When the lanthanum bismuth selenide LaBiSe in P4/nmm is calculated with r2SCAN+rVV10, the atomic volume is 29 Å³/atom.

When intermetallic Li8AuCd3 in Cm is calculated with r2SCAN meta-GGA, the atomic volume is 17 Å³/atom.

We ran r2SCAN+rVV10 on the cesium potassium magnesium chloride Cs3KMg2Cl8 in P-3m1 and found that its atomic volume is 33 Å³/atom.

When C19H13N in P-1 is calculated with r2SCAN+rVV10, the atomic volume is 9 Å³/atom.

When intermetallic Ba2Sr3Pd in Immm is calculated with r2SCAN meta-GGA, the atomic volume is 51 Å³/atom.

We ran r2SCAN meta-GGA on HfZr2Rh3 in Immm and found that its atomic volume is 18 Å³/atom.

When Na3ScU2N6 in C2/m is calculated with r2SCAN meta-GGA, the atomic volume is 14 Å³/atom.

When the potassium copper scandium sulfide KCuSc2S4 in Cmcm is calculated with r2SCAN meta-GGA, the atomic volume is 20 Å³/atom.

When ordered AuIn0.8Al0.2 in P1 is calculated with r2SCAN meta-GGA, the atomic volume is 21 Å³/atom.

When AlAsO5Pb in C2/c is calculated with r2SCAN meta-GGA, the atomic volume is 12 Å³/atom.

When O6S2U3 in Amm2 is calculated with r2SCAN+U, the atomic volume is 18 Å³/atom.

In experiments on Li3TbBi2 (P-3m1), the volume is 22.48 Å³/atom (200 K, diffraction). When intermetallic Li3TbBi2 in P-3m1 is calculated with r2SCAN meta-GGA, the atomic volume is 23 Å³/atom.